DFT results

formula & space group & case & theory & mean atomic volume [Å3/atom] & lab value \\
\hline
Al$_{16}$GeSi$_{7}$Se$_{8}$ & #82 & - & r2SCANh & 23.4 & - \\
PdMnTe$_{4}$ & #12 & - & r2SCAN+rVV10 & 25.5 & - \\
Rh$_{2}$Sr$_{2}$Sb & #15 & - & DFT (r2SCAN) & 24.3 & - \\
alpha-AgVO3 & C2/c & no spin & DFT (r2SCAN) & 14.4 & AgVO3 (C2/c): volume 14.08 Å³/atom (diffraction) \\